{"formula": "tetragonal CdZnO2", "sg": "P4/mmm", "case": "(110) facet, 9.1 Å film", "xc": "PW91", "specific surface energy [J m⁻²]": 0.58}
{"formula": "sulvanite Cu3VS4", "sg": "P-43m", "case": "point defect Mo_V, 1 in 4", "xc": "DFT-PBE", "calculated largest E_g near the Fermi energy [eV]": 0.946, "calculated E_gap (HOMO-LUMO) [eV]": 0.000, "expt.": "undoped Cu3VS4 (P-43m): optical gap 1.3 eV (at an unstated temperature, by infrared absorption)"}
{"formula": "monoclinic In2GaAlAs3N", "sg": "Pm", "xc": "MACE-MPA-0 (machine-learned potential)", "E_mix (ref. In2GaAlN4 and In2GaAlAs4, both Pm) [meV/atom]": 62.66}
{"formula": "FeB-type HfSi", "sg": "Pnma", "case": "(100) surface, 13.6 Å film", "xc": "DFT-PBE", "density of states within about 0.2 eV of the Fermi energy [states/eV per atom]": 0.442}
{"formula": "wurtzite magnesium telluride", "case": "point defect In_Mg, 1 in 18", "xc": "mBJ", "calculated largest E_g near the Fermi energy [eV]": 1.846, "calculated E_gap (HOMO-LUMO) [eV]": 0.084, "expt.": "undoped MgTe (β, wurtzite, P63mc): band gap 3.49 eV (direct)"}
{"formula": "rhombohedral InScZnO4", "sg": "R3m", "case": "point defect V_Zn⁰, 28-atom cell", "xc": "hybrid DFT (HSE06)", "calculated E_gap (HOMO-LUMO) [eV]": 1.714, "highest spin moment of any atom [μ_B]": 0.557}
{"formula": "tetragonal TaCo2Al", "sg": "P4/mmm", "xc": "DFT (r2SCAN)", "density of states within about 0.2 eV of the Fermi energy [states/eV per atom]": 0.646, "Fermi velocity averaged over the Fermi surface [10⁵ m/s]": 4.038}
{"formula": "trigonal Ca3Ag3P2As", "sg": "P3", "case": "point defect Ag_i⁰, 27-atom cell, from the pure elements", "xc": "DFT-PBEsol", "defect formation enthalpy ΔH_f [eV]": 3.60}
{"formula": "trigonal Ti4Al2CN", "sg": "P-3m1", "case": "(11-20) facet, 7.6 Å film", "xc": "DFT (LDA)", "density of states within about 0.2 eV of the Fermi energy [states/eV per atom]": 0.738}
{"formula": "cubic CsKS", "sg": "F-43m", "case": "(110) facet, 5.5 Å film", "xc": "DFT-PBEsol", "avg. NN distance r_NN [Å]": 3.122, "distance between the top and bottom atomic planes of the slab [Å]": 3.507, "shortest interatomic contact [Å]": 3.019}
{"formula": "2H-silicon carbide", "case": "(10-10) facet, 13.4 Å film, hydrogen-capped", "xc": "HSE06@PBE", "calculated bandgap [eV]": 3.60, "expt.": "bulk SiC (2H, P63mc): band gap 3.2 eV"}
{"formula": "monoclinic CsAg3S2", "sg": "C2/m", "case": "(100) facet, 21.9 Å film", "xc": "DFT-PBEsol", "electron affinity (EA) [eV]": 3.62}
{"formula": "orthorhombic Sn2S3Se", "sg": "Imm2", "case": "(110) facet, 10.5 Å film", "xc": "PW91", "calculated minimum vertical band gap [eV]": 0.668}
{"formula": "rock-salt yttrium mononitride", "sg": "Fm-3m", "case": "(001) facet, 7.4 Å film", "xc": "DFT (r2SCAN)", "electron affinity (EA) [eV]": 2.52}
{"formula": "monoclinic InGa2As3", "sg": "Cm", "case": "point defect Te_As (next to 4 Ga), under +0.8% of biaxial strain in the (10-10) plane ({211} on the underlying cubic axes), 1 in 12", "xc": "DFT-PBEsol", "unit-cell parameter a [Å]": 7.219, "b lattice parameter [Å]": 4.137, "length of lattice vector c [Å]": 10.17, "average of the 4 shortest interatomic distances from the doping site [Å]": 2.716, "lattice volume change on a per-atom basis [%]": 2.196}
{"formula": "monoclinic PtPdGeSi", "sg": "Pm", "case": "point defect Ga_Ge (site 2 of 2), 12.5% Ga", "xc": "DFT-PBE", "density of states within about 0.4 eV of the Fermi energy [states/eV per atom]": 0.272}